ScFe4Si2 [P42/mnm], neutral Si-on-Fe antisite, 28-atom cell; PBEsol (remark: doubtful); DOS within ~0.4 eV of EF: 0.800 states/eV per atom; spin polarization near the Fermi level: -7.13 %; total magnetization of the cell: 13.56 Bohr magnetons; maximum spin magnetic moment on a single atom: 1.418 Bohr magnetons
cubic Laves phase TiCo2, Hf-on-Co substitution, 1 of 16 replaced; PBEsol; ΔE_sub: 1.21 eV
triclinic Zr2Cu2P3 [P-1], neutral P self-interstitial, 28-atom cell, μi = μi(pure element); r2SCAN; formation energy E_f: 2.76 eV
hexagonal LiBC [P63/mmc], (11-20) facet, t_film = 8.2 Å; PBEsol; IP: 4.62 eV
monoclinic ordered SrPtGa0.5Al0.5 [C2/c], neutral Al self-interstitial, simulation box of 24 atoms; PBEsol; DOS within ~0.4 eV of EF: 0.552 states/eV per atom
hexagonal Fe3Al2Si [P63/mmc]; HSE06; magnetic moment per atom: 1.05 μB per atom
triclinic Au2GeBi2 [P-1], (010) facet, t_film = 12.0 Å; LDA; electron work function: 4.18 eV
orthorhombic MnNiFe6Co6 [Amm2]; PBEsol; DOS within ~0.4 eV of EF: 1.037 states/eV per atom; spin polarization near the Fermi level: -44.67 %; maximum spin magnetic moment on a single atom: 2.942 Bohr magnetons; mixing energy relative to MnFe3Co3 and NiFe3Co3 in the Fmm2 structure: 1.784 meV per atom
rhombohedral ordered Ta0.5Nb0.5C [R3m]; PBEsol; DOS within ~0.4 eV of EF: 0.340 states/eV per atom
rhombohedral KGdS2 [R-3m], (11-20) facet, t_film = 4.0 Å; PBEsol; calculated band-gap energy: 2.10 eV [lab value: KGdS2 (R-3m): band gap 3.76 eV (doped, band edge in photoluminescence excitation)]
tetragonal Sr2FeO3Br [P4/nmm], freestanding sheet, layer number N = 1; rev-vdW-DF2; DOS within ~0.2 eV of EF: 0.435 states/eV per atom; spin polarization near the Fermi level: -78.39 %; maximum spin magnetic moment on a single atom: 3.409 Bohr magnetons
tetragonal Ti2SiAs3 [P-4m2], neutral As vacancy defect (8-fold site), 48-atom cell, μi = μi(pure element); PBEsol; formation energy E_f: 1.60 eV